Bulk modulus: calculated and measured

### rhombohedral BiFeO3 (R3c)
| source | value | notes |
|---|---|---|
| PBE0 | 96.6 GPa | calculated |
| PBEsol | 115 GPa | calculated |
| LDA | 124 GPa | calculated |
| measured | 100 GPa | powder, synchrotron XRD in a diamond anvil cell at room temperature |

### B1 TiC
| source | value | notes |
|---|---|---|
| PBE0 | 279 GPa | calculated |
| PBE | 252.1 GPa | calculated |
| HSE06 | 277 GPa | calculated |
| measured | 242 GPa | NaCl structure, from elastic constants |
| measured | 240 GPa | - |
| measured | 241 GPa | single crystal, 298 K |

### AlB2 (P6/mmm)
| source | value | notes |
|---|---|---|
| LDA | 194.2 GPa | calculated |
| r²SCAN | 194 GPa | calculated |
| PBE | 184 GPa | calculated |
| measured | 170 GPa | - |

### YbP (Fm-3m)
| source | value | notes |
|---|---|---|
| PBEsol | 73 GPa | calculated |
| optB86b-vdW | 71.5 GPa | calculated |
| PBE | 66.5 GPa | calculated |
| measured | 104 GPa | 295 K, synchrotron powder X-ray diffraction under pressure |